Computed values

## Al2 S4 Sr1 (space group I422, #97)
DFT-LDA results
single-crystal elastic constant C44: 30.49 GPa
Poisson's ratio (Voigt–Reuss–Hill average): 0.245
speed of sound (longitudinal, polycrystalline): 5.519 km s⁻¹
isotropic aggregate VS: 3.207 km s⁻¹
elastic Debye temperature θD: 378.8 K

## In1 O8 Sc1 W2 (space group P-3m1, #164)
PET-OMat-S (machine-learned potential) results
single-crystal elastic constant C44: 11.10 GPa
Poisson's ratio (Voigt–Reuss–Hill average): 0.283

## As1 S3 Sc4 (space group I4/mmm, #139)
PET-OMAD-S (machine-learned potential) results
single-crystal elastic constant C44: 35.91 GPa
Poisson's ratio (Voigt–Reuss–Hill average): 0.264
speed of sound (longitudinal, polycrystalline): 6.622 km s⁻¹
isotropic aggregate VS: 3.750 km s⁻¹
elastic Debye temperature θD: 475.8 K

## Cr1 Nb1 (space group Pm-3m, #221)
DFT (PBEsol) results
single-crystal elastic constant C44: 40.99 GPa
Poisson's ratio (Voigt–Reuss–Hill average): 0.368
speed of sound (longitudinal, polycrystalline): 6.061 km s⁻¹
isotropic aggregate VS: 2.769 km s⁻¹
elastic Debye temperature θD: 382.5 K

## Ca1 Co1 F4 (space group I4_1/a, #88)
MACE-MPA-0 (machine-learned potential) results
remark: doubtful: the cell is unstable against strain in DFT
single-crystal elastic constant C44: 23.30 GPa
Poisson's ratio (Voigt–Reuss–Hill average): 0.339
speed of sound (longitudinal, polycrystalline): 5.443 km s⁻¹
isotropic aggregate VS: 2.686 km s⁻¹
elastic Debye temperature θD: 378.4 K

## wurtzite AlSb (space group P6_3mc, #186)
PET-OMAD-S+D3(BJ) (machine-learned potential) results
single-crystal elastic constant C44: 23.56 GPa
Poisson's ratio (Voigt–Reuss–Hill average): 0.284
speed of sound (longitudinal, polycrystalline): 4.561 km s⁻¹
isotropic aggregate VS: 2.505 km s⁻¹
elastic Debye temperature θD: 273.2 K
observed: AlSb (F-43m): Poisson's ratio 0.268 (isotropic average of measured elastic constants), longitudinal speed of sound 4.91 km/s, transverse speed of sound 2.84 km/s, Debye temperature 292 K

## Ca1 Mn1 Ru1 Si2 (space group I-4m2, #119)
PET-OMat-S (machine-learned potential) results
single-crystal elastic constant C44: 69.29 GPa
Poisson's ratio (Voigt–Reuss–Hill average): 0.258
speed of sound (longitudinal, polycrystalline): 6.079 km s⁻¹
isotropic aggregate VS: 3.474 km s⁻¹
elastic Debye temperature θD: 449.4 K

## Ti2In2N (space group R-3m)
PET-OMAD-S (machine-learned potential) results
single-crystal elastic constant C44: 74.32 GPa
Poisson's ratio (Voigt–Reuss–Hill average): 0.235
speed of sound (longitudinal, polycrystalline): 5.433 km s⁻¹
isotropic aggregate VS: 3.197 km s⁻¹
elastic Debye temperature θD: 418.3 K